formula & symmetry & system & functional & remark & result & experimental value \\
\hline
tetragonal CdHgTe$_{2}$ (cadmium mercury telluride) & P$\bar{4}$m2 & biaxially strained by +2% in the (100) plane & DFT-PBEsol & without LO-TO splitting & ω$_{max}$(Γ) 140 cm-1 & - \\
ScGa2Al3N6 & P3m1 & - & MACE-MPA-0 (machine-learned potential) & - & bulk modulus B$_{0}$ 164 GPa & - \\
hexagonal InAlS$_{3}$ (indium aluminum sulfide) & P6$_{3}$/mmc & - & revPBE+D3(BJ) & - & atomic volume 20.0 Å³/atom & - \\
cubic K$_{3}$InCl$_{6}$ (potassium indium chloride) & Fm$\bar{3}$m & - & GLLB-SC & - & theoretical E$_{g}$ 6.62 eV & - \\
orthorhombic TaNbSe$_{5}$ (tantalum niobium selenide) & Cmcm & pressure: 3 GPa & DFT-PBE & - & near-Fermi-level density of states (DOS, window half-width ≈ 0.4 eV) 0.481 states/eV per atom & - \\
Cd2HgZnSe4 & P3m1 & - & SevenNet-0 (machine-learned potential) & - & atomic volume 28.6 Å³/atom & - \\
LiAg2P & Fm-3m & - & DFT (LDA) & - & near-Fermi-level density of states (DOS, window half-width ≈ 0.2 eV) 0.122 states/eV per atom & - \\
ZrNb6N7 & R-3m & - & PET-OMat-S (machine-learned potential) & - & elastic constant C$_{44}$ 155.2 GPa; ν$_{H}$ 0.345; longitudinal sound velocity v$_{l}$ (polycrystalline) 6.955 km s⁻¹; transverse elastic wave velocity in the polycrystal 3.382 km s⁻¹; Debye characteristic temperature from elastic data 505.5 K & - \\
NaH4N3C3O4 & P-1 & -1% uniaxial strain along [001] & PBE+D3(BJ) & - & atomic volume 9.8 Å³/atom & unstrained NaH4N3C3O4 (P-1): volume = 9.97 Å³/atom (296 K, diffraction) \\
SSb₂SeTe & R3m, rhombohedral & +1.5% biaxial (0001) strain at constant perpendicular cell length & PBE+D3(BJ) & - & average distance from each atom to its closest neighbor 2.874 Å; distance from sulfur to the closest atom in its first coordination shell 2.729 Å; longest S bond length in the first coordination shell 2.729 Å & - \\
GaSn2 & P2 & - & DFT-PBEsol & - & theoretical E$_{g}$ 0.00 eV & - \\
1T-tin diselenide & - & - & GW (G0W0@PBEsol) & - & theoretical E$_{g}$ 0.69 eV & band gap = 1.0 eV (1T layered hexagonal (trigonal), optical absorption) \\
CrB-type CaSi & Cmcm & -1% uniaxial strain along [010] & DFT-PBE & - & atomic volume 23.7 Å³/atom & unstrained CaSi (Cmcm): volume = 24.22 Å³/atom (diffraction) \\
tetragonal AlBP$_{2}$ & P$\bar{4}$m2 & - & SevenNet-0 (machine-learned potential) & - & lowest ω$_{opt}$(Γ) (< 0 if imaginary) 196.6 cm-1 & - \\
tetragonal La-Sc-In compound La$_{3}$ScIn$_{4}$ & I4mm & - & DFT-PBEsol & - & atomic volume 27.5 Å³/atom & - \\
monoclinic Ta$_{2}$NbN$_{3}$ (tantalum niobium nitride) & Cm & biaxially strained by +2% in the (001) plane & DFT-PBEsol & - & a 7.810 Å; b 2.987 Å; unit-cell parameter c 5.772 Å; mass per unit volume 12.54 g/cm^3; average distance from each atom to its closest neighbor 2.197 Å; distance from tantalum to the closest atom in its first coordination shell 2.188 Å & - \\
tetragonal InGaP$_{2}$ (indium gallium phosphide) & P$\bar{4}$m2 & lattice fixed to that of InGaAs$_{2}$ & DFT-HSE06 & - & theoretical smallest direct gap 1.099 eV & unstrained Ga0.5In0.5P (alloy, F-43m): band gap = 1.9 eV (298 K, direct, random alloy (disordered Ga/In)) \\
orthorhombic Mg$_{3}$ZnO$_{4}$ (magnesium zinc oxide) & Pmm2 & biaxially strained by +0.75% in the (010) plane & PET-OMat-S (machine-learned potential) & - & strain-induced change in total energy 0.898 meV per atom; mean biaxial stress (tension positive) 1.635 GPa & - \\
rhombohedral NaLiTa$_{2}$O$_{6}$ (sodium lithium tantalum oxide) & R3 & - & DFT-PBE & doubtful: it includes the strain energy of another functional's geometry & ΔE$_{f}$ -2.63 eV/atom & - \\
15R-ZnS & R3m & started as R3m (form 2) & DFT-r2SCAN & - & energy relative to the R3m (form 1) phase -0.47 meV per atom & - \\
orthorhombic AlB$_{3}$N$_{3}$P & Imm2 & - & DFT-r2SCAN & - & theoretical smallest direct gap 2.547 eV & - \\
trigonal Mg$_{2}$Cd$_{4}$Se$_{3}$Te$_{3}$ & P3m1 & lattice fixed to that of Mg$_{2}$Zn$_{4}$Se$_{3}$Te$_{3}$ & DFT-PBEsol & - & m$_{h}$* (harmonic average over directions) 0.273 m_0 & - \\
tetragonal gold & I4/mmm & - & DFT (LDA) & - & near-Fermi-level density of states (DOS, window half-width ≈ 0.4 eV) 0.296 states/eV per atom & - \\
tetragonal Cu$_{2}$CdSnO$_{4}$ (copper cadmium tin oxide) & P4mm & - & rev-vdW-DF2 & - & near-Fermi-level density of states (DOS, window half-width ≈ 0.2 eV) 0.298 states/eV per atom; spin polarization ratio near the Fermi energy -5.84 %; largest on-site spin moment 0.098 μB & - \\